GGA-PBEsol predicts that the point defect Mn_Ti in hexagonal Ti₂PtCuAl₂ [P-6m2, no. 187] (1 in 16) has a D(E) averaged from about 0.4 eV below to about 0.4 eV above E_F of 0.768 states/eV per atom, a DOS spin polarization near E_F of -1.23 %, a net magnetic moment of the simulation cell (spin only) of 1.638 μ_B and a largest atomic spin magnetic moment of 2.643 μ_B. r²SCAN predicts that a (100) thin film of SrPd₂P₄ (about 10 Å thick (on the ordered crystal's own axes), with As for the outermost P) has a computed electronic band gap of 0.00 eV. GGA-PBEsol gives tetragonal CsKTaBr₄I₂ [I-4m2, no. 119] a cell volume per atom of 35.0 Å^3/atom. r²SCAN+D4 predicts that orthorhombic CdZn₂Te₃ [Imm2, no. 44] has a formation energy of -0.54 eV/atom. HSE06 predicts that the (110) surface of V3W [Fm-3m] (8.5 Å film) (remark: doubtful: it includes the strain energy of another functional's geometry) has a surface energy of 2.89 J m-2. HSE06 gives the point defect Vac_Ag[0] in rhombohedral Ba₂Mg₃Ag [R-3m, no. 166] (24-atom cell) a D(E) averaged from about 0.4 eV below to about 0.4 eV above E_F of 0.767 states/eV per atom. rVV10 gives a sheet of ThSe2Cl2 [C2/m] (1 layer) an E_vac − E_CBM of 4.30 eV. HSE06 gives the point defect Cd_Ga in trigonal GaAl₃Sb₄ [P3m1, no. 156] (1 in 4) a computed largest gap near E_F of 0.920 eV and a computed electronic gap between occupied and empty levels of 0.000 eV. GGA-PBEsol predicts that the point defect Oᵢ[0] in tetragonal ScPd₅In₄ [P4/mmm, no. 123] (40-atom cell) has a D(E) averaged from about 0.4 eV below to about 0.4 eV above E_F of 0.385 states/eV per atom. TPSS gives cubic MgO₂ [Pa-3, no. 205] a computed largest gap near E_F of 4.267 eV and a computed electronic gap between occupied and empty levels of 4.267 eV. Experimentally, MgO2 (Pa-3) has an optical gap of 4.41 eV (nanostructure, UV-Vis absorption). MACE-MPA-0 (machine-learned potential) predicts that the point defect Hf_Pd[0] (site 2 of 5) in tetragonal HfPd₁₄Ag [P4/mmm, no. 123] (32-atom cell, from the pure elements) has a formation enthalpy of -3.61 eV. r²SCAN gives cubic IrRhIn₂ (110) [Fm-3m, no. 225] (6.8 Å film) (remark: doubtful) a D(E) averaged from about 0.2 eV below to about 0.2 eV above E_F of 0.559 states/eV per atom.